{"formula": "WC-type ZrS", "sg": "P-6m2", "case": "-2% biaxial strain in the (10-10) plane", "xc": "PET-OMAD-S (machine-learned potential)", "remark": "without LO-TO splitting", "top zone-centre optical mode [cm^-1]": 347}
{"formula": "TiSrSb", "sg": "I4/mmm, #139", "case": "+1% equibiaxial strain in (110)", "xc": "DFT-PBEsol", "lowest zone-centre optic mode frequency (negative when imaginary) [cm^-1]": 79.41}
{"formula": "Ta3MoGe2C2", "sg": "P3m1", "xc": "DFT (r2SCAN)", "phonon-limited in-plane resistivity ρab at room temperature [micro-ohm cm]": 33.14, "c-axis electron-phonon resistivity at room temperature [micro-ohm cm]": 34.57, "electron-phonon interaction constant lambda": 0.576, "conduction-electron mean free path at room temperature [nm]": 4.885}
{"formula": "chalcopyrite AgInSe2", "sg": "I-42d", "xc": "DFT (r2SCAN)", "lowest zone-centre optic mode frequency (negative when imaginary) [cm^-1]": 24.25, "average lattice thermal conductivity at room temperature [W/m·K]": 1.041, "lattice thermal conductivity κ⊥ (normal to c) at room temperature [W/m·K]": 1.042, "κph ∥ c at room temperature [W/m·K]": 1.039, "direction-averaged lattice contribution to the thermal conductivity at room temperature with every element isotopically pure [W/m·K]": 1.044, "observed": "thermal conductivity 3 W/(m K) (298 K), thermal conductivity 3 W/(m K) (chalcopyrite, 300 K)"}
{"formula": "ordered Si0.5Ge0.375Sn0.125", "sg": "Cm, #8", "xc": "DFT-PBEsol", "lattice constant a [Å]": 14.31, "cell parameter along the b axis [Å]": 4.004, "cell length c [Å]": 6.534, "D_calc [g cm⁻³]": 3.999, "mean NN distance [Å]": 2.402, "lattice angle β of the conventional cell [degrees]": 95.32}
{"formula": "Al3CuRh2", "sg": "P-3m1, #164", "xc": "DFT (r2SCAN)", "enthalpy of formation [eV atom⁻¹]": -0.82}
{"formula": "Al2ZrSr2BaO9", "sg": "P-3m1, #164", "xc": "MACE-MPA-0 (machine-learned potential)", "K0 [GPa]": 145}
{"formula": "Cd2Rb2OSe2", "sg": "C2/m, #12", "xc": "DFT (r2SCAN)", "enthalpy of formation [eV atom⁻¹]": -1.18}
{"formula": "CS2", "sg": "R-3c", "xc": "r2SCAN+D3(BJ)", "lattice constant a [Å]": 11.98, "cell length c [Å]": 15.16, "D_calc [g cm⁻³]": 1.609, "mean NN distance [Å]": 1.551, "smallest first-neighbour distance of sulfur [Å]": 1.550, "distance from S to its farthest first-shell neighbor [Å]": 1.552, "observed": "CS2 (phase not stated): density 1.5539 g/cm³ (157.5 K)"}
{"formula": "AlRh2La2Si", "sg": "P4mm, #99", "xc": "DFT (r2SCAN)", "remark": "without LO-TO splitting", "top zone-centre optical mode [cm^-1]": 323}
{"formula": "Mg2PbS3", "sg": "P-3m1", "xc": "PET-OMat-S (machine-learned potential)", "enthalpy of formation [eV atom⁻¹]": -1.09}
{"formula": "TiVNi6", "sg": "Cmmm", "xc": "DFT (r2SCAN)", "calculated bandgap [eV]": 0.00}
{"formula": "Ir2AgAuSn8", "sg": "I4/mmm", "xc": "PET-OMat-S (machine-learned potential)", "volume [Å³/atom]": 24.0}
{"formula": "Na3H2At", "sg": "I4/mmm", "case": "+2% biaxial strain in the (001) plane, other dimensions held", "xc": "HISS+SOC", "calculated bandgap [eV]": 3.97}
{"formula": "Cs2AuAs", "sg": "Cmcm", "xc": "WC", "remark": "doubtful", "me* [m₀]": 0.30}
{"formula": "Al5CoSc", "sg": "P4/mmm, #123", "xc": "AM05", "enthalpy of formation [eV atom⁻¹]": -0.48}
{"formula": "Ba3SrSi8", "sg": "R32", "xc": "hybrid DFT (HSE06)", "remark": "doubtful: it includes the strain energy of another functional's geometry", "E_mix (ref. BaSi2 and SrSi2, both P4332) [meV atom⁻¹]": 1.245}
{"formula": "NaKTeBr6", "sg": "P312, #149", "case": "uniaxially strained by -0.5% along [11-20]", "xc": "DFT (r2SCAN)", "calculated Eg^dir [eV]": 2.859}
{"formula": "AgScRb2Cl6", "sg": "Fm-3m, #225", "xc": "DFT-PBEsol", "lowest zone-centre optic mode frequency (negative when imaginary) [cm^-1]": -39.35}
{"formula": "β-beryllium oxide", "xc": "SOGGA11-X", "median optical transition energy [eV]": 18.85}
{"formula": "MnRuCoAl", "sg": "F-43m", "xc": "DFT (r2SCAN)", "elastic Debye temperature θD [K]": 484.9}
{"formula": "Ti2BaP2", "sg": "I4/mmm, #139", "xc": "AM05", "N(E) within ~0.2 eV of EF [states/eV per atom]": 0.872}
{"formula": "ZnLiKS2", "sg": "I-4m2, #119", "xc": "DFT (LDA)", "enthalpy of formation [eV atom⁻¹]": -1.31}
{"formula": "MgWRh2", "sg": "P4/mmm", "xc": "optB86b-vdW", "N(E) within ~0.2 eV of EF [states/eV per atom]": 0.606, "average Fermi velocity [10⁵ m/s]": 5.607}
{"formula": "AlIrNiTi", "sg": "F-43m, #216", "case": "P = 8 GPa", "xc": "DFT (r2SCAN)", "N(E) within ~0.2 eV of EF [states/eV per atom]": 0.654, "average Fermi velocity [10⁵ m/s]": 3.724}
{"formula": "Li2CsF3", "sg": "I4/mmm, #139", "xc": "DFT (r2SCAN)", "volume [Å³/atom]": 13.4}
{"formula": "rock-salt zinc oxide", "sg": "Fm-3m, #225", "case": "uniaxially strained by +1.5% along [001]", "xc": "PBEsol on HSE06 bands+SOC", "directionally averaged electron mobility at room temperature [cm²/Vs]": 370.1, "μn (∥ stress, 300 K) [cm²/Vs]": 350.8, "electron mobility μe at room temperature averaged over directions normal to the stress axis [cm²/Vs]": 379.7, "observed": "ZnO (P63mc): electron mobility 190 cm²/(V s) (single crystal, 9e+16 carriers per cm³, 298 K, Hall mobility, n-type, van der Pauw)"}
{"formula": "CdZn3Se4", "sg": "R3m", "case": "-1.2% biaxial strain in the (11-20) plane", "xc": "DD-RSH-CAM", "calculated Eg^dir [eV]": 2.160, "observed": "CdZn3Se4 (alloy, F-43m): band gap 2.46 eV (film, 15 K, photoluminescence)"}
{"formula": "WTa4", "sg": "R-3m, #166", "case": "uniaxially strained by -4.5% along [11-20]", "xc": "DFT-PBEsol", "calculated bandgap [eV]": 0.00}
{"formula": "SnPbY2O6", "sg": "R-3, #148", "case": "with the lattice vectors of La2PbSnO6", "xc": "GW (G₀W₀@PBEsol)", "calculated Eg^dir [eV]": 3.997}
{"formula": "HfCo2Si2", "sg": "I4/mmm, #139", "case": "+1% equibiaxial strain in (110)", "xc": "DFT (r2SCAN)", "N(E) within ~0.2 eV of EF [states/eV per atom]": 0.428, "E(ε) − E(0) [meV atom⁻¹]": 3.553, "direction-averaged in-plane stress σip (positive for tension) [GPa]": 4.315}
{"formula": "SnSrK2Te4", "sg": "I-42m, #121", "case": "uniaxially strained by +1.5% along [100]", "xc": "DFT (r2SCAN)", "remark": "without LO-TO splitting", "top zone-centre optical mode [cm^-1]": 179}